crystal	symmetry	case	experiment	functional	remark	result
PtPdAg₄	Pmmm, no. 47	-	-	DFT-PBEsol	without LO-TO splitting	top zone-centre optical mode 193 1/cm
Pb2IrO3	Immm	-	-	r2SCAN-L	-	volume per atom 16 Å3/atom
RuO2	P42/mnm	+3% biaxial strain in the (110) plane	unstrained RuO2 (P42/mnm): band gap 0 eV (a metal, no gap)	DFT-PBEsol	-	calculated bandgap 0.0 eV
CaIn₃	Pm3̄m, no. 221	-	-	PBEsol+D3(BJ)	-	density of states within about 0.2 eV of the Fermi energy 0.410 states/eV per atom